DFT results

| crystal | space group | case | theory | remark | result | experimental value |
|---|---|---|---|---|---|---|
| cubic CdS | F4̄3m, #216 | - | DFT-PBEsol | doubtful | average ε∞ 6.446; n∞ (orientational average) 2.539 | electronic permittivity = 5.27 (zincblende), refractive index = 2.5 (hawleyite, at 589 nm) |
| wurtzite ZnSe | P63mc | +1% biaxial strain in the (0001) plane | DFT-PBEsol | doubtful | average ε∞ 7.303; n∞ (orientational average) 2.702 | unstrained ZnSe (F-43m): electronic permittivity = 6.2; unstrained ZnSe (phase not stated): refractive index = 2.66 (single crystal, at 550 nm, cubic) |
| tetragonal ZrHfO₄ | P4̄m2, #115 | - | DFT-PBE | - | average ε∞ 5.256 | - |